trigonal Sc2Mg2S2Se3 [P-3m1] was studied in HSE06+D3, where its calculated minimum direct band gap equals 2.753 eV.
Within rSCAN, cubic AuCaSr3 [Pm-3m] is found to have an average volume per atom of 46.9 A^3/atom.
Within HSE06, hexagonal ZnPtBa [P63/mmc] (+2% uniaxial strain along [11-20]) is found to have an average volume per atom of 26.6 A^3/atom.
Within HSE06, cubic Co4IrTa [F-43m] is found to have a total magnetic moment per atom of 1.32 μ_B/atom.
orthorhombic BaLiP [Cmcm] was studied in PBEsol, where its cell length a equals 4.476 Å, its cell parameter along the b axis equals 7.749 Å, its c lattice constant equals 8.537 Å, its calculated density equals 3.931 g cm⁻³, its average distance from each atom to its closest neighbor equals 2.839 Å and its average distance from Ba to its 12 nearest neighbors equals 3.351 Å.
Within HSE06+BSE, Li2O [Pnma] is found to have a lowest direct exciton binding energy of 1.309 eV, an excitation energy of the lowest-lying bright excitonic state of 6.214 eV and a refractive index n at 589 nm with electron-hole interaction of 1.815. Experimentally, Li2O (Fm-3m) has a refractive index of 1.644 (at 589 nm, handbook value).
trigonal GaGeSb [P-3m1] was studied in PBEsol, where its frequency of the lowest Γ-point optical mode (negative values denote imaginary frequencies) equals 39.69 cm^-1.
rhombohedral Ca3Sb2S4Te2 [R-3m] was studied in MACE-MPA-0+D3(BJ) (machine-learned potential), where its shear modulus (VRH average) equals 27.07 GPa, its Young's modulus (Voigt–Reuss–Hill average) equals 67.80 GPa, its second-order elastic constant C11 equals 87.63 GPa, its second-order elastic constant C12 equals 25.18 GPa, its second-order elastic constant C13 equals 29.04 GPa and its second-order elastic constant C33 equals 70.06 GPa.
trigonal ZnHgBe2Te4 [P3m1] was studied in HISS+SOC, where its calculated energy band gap equals 1.53 eV.
Within TASK, rhombohedral NbS2 [R-3m] (-0.5% biaxial strain in the (0001) plane) is found to have a density of states within about 0.2 eV of the Fermi energy of 0.569 states/eV per atom and a mean magnitude of the group velocity on the Fermi surface of 4.712 10⁵ m/s.
orthorhombic Au2CaSrP2 [Imm2] was studied in LDA, where its mixing energy relative to SrAuP and CaAuP in the P63/mmc structure equals 10.47 meV/atom.
Within LAK, monoclinic Si2GeGa [Cm] (remark: doubtful) is found to have a mean magnitude of the group velocity on the Fermi surface of 8.744 10⁵ m/s.
Within r²SCAN, tetragonal SnMg2SiP4 [I-4] (remark: without LO-TO splitting) is found to have a maximum zone-center phonon frequency (no LO-TO splitting) of 461 cm^-1.
BaLu2Se3 [P-3m1] was studied in r²SCAN, where its ΔE_f equals -1.97 eV atom⁻¹.
Within HSE06, tetragonal AuNbTiTa [P4mm] (on the lattice of HfTiNbAu) is found to have a calculated energy band gap of 0.00 eV.
rhombohedral WV4 [R-3m] was studied in HSE06 (remark: without LO-TO splitting), where its maximum zone-center phonon frequency (no LO-TO splitting) equals 259 cm^-1.
Within SCAN+rVV10, tetragonal PdNiRh4La2B2 [I4/mmm] (+1.5% uniaxial strain along [001]) is found to have a density of states within about 0.2 eV of the Fermi energy of 0.195 states/eV per atom.
tetragonal Al2VTi [P4/mmm] was studied in LDA, where its ΔE_f equals -0.31 eV atom⁻¹.
Within r2SCAN+rVV10, Sc2CrAuC [P4/mmm] (at 4 GPa) (remark: doubtful: differences from other cells or methods may come from unequal k-meshes, smearings or other settings) is found to have a largest local magnetic moment (spin contribution) of 2.273 Bohr magnetons.
CaLa2SiN [P4/mmm] was studied in PBEsol, where its B_0 equals 76 GPa.
Within PBEsol, tetragonal Sc2Sr3O5S [P4/mmm] (+0.75% biaxial strain in the (001) plane) is found to have a strain energy E_s of 1.301 meV/atom and an average in-plane stress (tensile positive) of 1.738 GPa.
Within PBEsol, orthorhombic ZnIr2Ba2 [Immm] is found to have an average volume per atom of 24.0 A^3/atom.
triclinic SiGeSe4O12 [P-1] was studied in PBEsol (remark: doubtful), where its effective mass of electrons equals 1.31 m0.
orthorhombic Zn3BeS2Se2 [Amm2] was studied in HSE06, where its calculated minimum direct band gap equals 3.167 eV.